Formula	Symmetry	System	experiment	Method	Remark	Result
HfCl4	P2/c	+2% uniaxial strain along [100]	-	PBE+D3(BJ)	-	theoretical smallest direct gap 3.970 eV
HfTi2VO8	P-4m2	-	-	r2SCAN	-	net magnetic moment μ 0.1 Bohr magnetons per atom
InAg	P4/mmm	+1% isotropic strain within the (100) plane	-	PBE	without LO-TO splitting	top zone-centre optical mode 122 cm-1
Hf3PbBa2O9	P4/mmm	+1.5% isotropic strain within the (110) plane	-	HSE06@PBE	-	theoretical smallest direct gap 4.682 eV
Sr2RuHfO6	I4/m	-	-	LDA	-	density 7.402 g cm⁻³; mean nearest-neighbor separation 2.091 Å; lattice constant a 5.564 Å; length of lattice vector c 7.981 Å; mean Hf-site bond distance (CN = 6) 2.030 Å
corundum-type indium oxide	R-3c	sheared by +1.5% between the [1-100] and [0001] axes	unstrained In2O3 (R-3c): highest zone-centre phonon 590.3 cm⁻¹ (powder, room-temperature Raman scattering)	PBEsol	without LO-TO splitting	top zone-centre optical mode 589 cm-1
Ba2LaCu3O7	Pmmm	+3% biaxial strain in the (001) plane	-	PET-OMat-S (machine-learned potential)	-	strain-induced change in total energy 17.34 meV atom⁻¹; average of the two in-plane principal stresses (tension taken as positive) 6.278 GPa
Pb2CdI6	P3m1	-	-	rev-vdW-DF2	-	incompressibility 15 GPa
CrN	P-6m2	-	CrN (Fm-3m): volume 8.92 Å³/atom (diffraction)	LAK	-	atomic volume 8 Å^3/atom
InMgSe2I	P2/m	-	-	PET-OMat-S+D3(BJ) (machine-learned potential)	without LO-TO splitting	top zone-centre optical mode 303 cm-1
Cu3AuGe4	P2/m	-	-	PBEsol	-	D(E) averaged from about 0.2 eV below to about 0.2 eV above E_F 0.332 states/eV per atom
alpha-cristobalite SiO2	P41212	+2.4% uniaxial strain along [100], other dimensions held	unstrained SiO2 (P43212): electronic permittivity 2.211 (in the basal plane); unstrained SiO2 (low-cristobalite, P41212): refractive index 1.487 (at 589 nm, 298 K, synthetic, mean index, white light, immersion)	PBEsol	-	lowest zone-centre optic mode frequency (negative when imaginary) 29.79 cm-1; mean electronic dielectric constant ε_∞ 2.225; n_∞ (orientational average) 1.492
Bi2YAlO6	P4/mmm	-	-	CHGNet 0.3.0 (machine-learned potential)	-	atomic volume 14 Å^3/atom
ordered KTa0.5Nb0.5O3	Pm	uniaxial [001] strain of +4.5%	-	PBEsol	-	atomic volume 13 Å^3/atom
BiTi	Fm-3m	lattice fixed to that of ScBi	-	PBEsol	-	mean nearest-neighbor separation 2.970 Å; mean Ti-site bond distance (CN = 6) 2.970 Å
InAg3S2	Ibam	-	-	LDA	doubtful	CBM effective mass 0.29 m0
MgNaSb	P4/nmm	-	-	PET-OMat-S (machine-learned potential)	-	lowest zone-centre optic mode frequency (negative when imaginary) 71.29 cm-1
AgO4I	I-42m	(001) plane strained biaxially by +1%, remaining dimensions unchanged	-	MACE-MPA-0+D3(BJ) (machine-learned potential)	-	strain-induced change in total energy 0.756 meV atom⁻¹; average of the two in-plane principal stresses (tension taken as positive) 0.724 GPa
Fe4Co3Pd	P4/mmm	on the lattice of Fe4Co3Ni	-	PBE	-	theoretical energy band gap 0.0 eV
lanthanum ferrite	R-3c	magnetic ordering: ferromagnetic	LaFeO3 (orthorhombic perovskite, Pnma): ordered moment 3.9 μB (for Fe)	LDA	-	D(E) averaged from about 0.2 eV below to about 0.2 eV above E_F 0.478 states/eV per atom; spin polarization near the Fermi level -60.57 %; highest spin moment of any atom 2.892 μ_B
ordered Hf0.5Zr0.5C	P4/mmm	uniaxial [001] strain of +1%	-	PBE	-	average lateral strain -0.176 %
Zn2Ag2Sr	I4/mmm	-	-	LDA	without LO-TO splitting	top zone-centre optical mode 195 cm-1
PbFe2CaO6	P4/mmm	-	-	PBEsol	-	net magnetic moment μ 0.7 Bohr magnetons per atom
CoSO4	Cmcm	spins alternating (001) planes	CoSO4 (α, Cmcm): density 3.86 g/cm³ (298 K, crystallographic)	r2SCAN	-	density 3.890 g cm⁻³; mean nearest-neighbor separation 1.561 Å